Compound	Symmetry	Case	Functional	Mean atomic volume [Å^3/atom]	observed
cubic PTO	Pm3̄m, No. 221	started as Pmmm	PBEsol	12.0	PbTiO3 (P4mm): volume = 12.63 Å³/atom (diffraction)
L12 trinickel silicide	-	-	PBE	10.8	-
BaCaTi₂O₆	Amm2, No. 38	-	SevenNet-0 (machine-learned potential)	12.7	-
ordered InAs₀.₅P₀.₅	P4̄m2, No. 115	-1.2% biaxial strain in the (001) plane	r2SCAN	26.8	-
Al₂ScIn₃N₆	C2, No. 5	-	PET-MAD-S 1.6 (machine-learned potential)	10.9	-
Ti₂TaAl₃	Pmmm, No. 47	+2% biaxial strain in the (100) plane	SevenNet-0 (machine-learned potential)	16.6	-
Hf₂ZrSnO₈	C2/m, No. 12	-	MACE-MPA-0 (machine-learned potential)	11.1	-
HfVN2	P4/mmm	spins alternating (001) planes	PBEsol	10.2	-
ordered Cd₀.₅Zn₀.₅S	P3m1, No. 156	-0.5% biaxial strain in the (0001) plane	PET-OMat-S (machine-learned potential)	22.9	-
Ba₂ZrTiO₆	Fm3̄m, No. 225	-1.5% uniaxial strain along [110]	rigid-ion Morse (force field)	13.6	-
WZ indium(III) phosphide	-	-	PBEsol	25.4	InP (F-43m): volume = 25.03 Å³/atom (diffraction)
Ta₂AlC MAX phase	P6₃/mmc, No. 194	-	r2SCAN	14.3	-
In8AsPSb6	Imm2	-	PET-OMAD-S (machine-learned potential)	32.5	-
PtNi₂	I4/mmm, No. 139	-	PET-OMat-S (machine-learned potential)	12.5	-
KAlRu₂O₆	Imm2, No. 44	+1% biaxial strain in the (001) plane	r2SCAN	10.9	-
W₂RuPt	Pmm2, No. 25	-	r2SCAN	15.0	-
pyrochlore indium germanate	-	-	PBE	10.9	In2Ge2O7 (C2/m): volume = 12.54 Å³/atom (diffraction)
MgCdSn₂O₆	R3, No. 146	-2% biaxial strain in the (0001) plane	PBE	12.3	-
MoAl3	I4/mmm	-	r2SCAN	14.9	MoAl3 (Cm): volume = 15.11 Å³/atom (diffraction)
MgCd2ZnO4	P3m1	-	LDA	13.4	-
Ga2InBP4	Pm	-	PET-OMAD-S (machine-learned potential)	18.9	-
α-PbO2-type titania	-	+0.5% uniaxial strain along [001]	GFN1-xTB (tight binding)	9.2	unstrained TiO2 (P42/mnm): volume = 10.41 Å³/atom (diffraction)
white tin (tin)	-	-	PBEsol	26.9	volume = 27.05 Å³/atom (diffraction)
Ba₂HfTiSe₆	P3̄m1, No. 164	+1% uniaxial strain along [0001]	MACE-MPA-0 (machine-learned potential)	28.5	-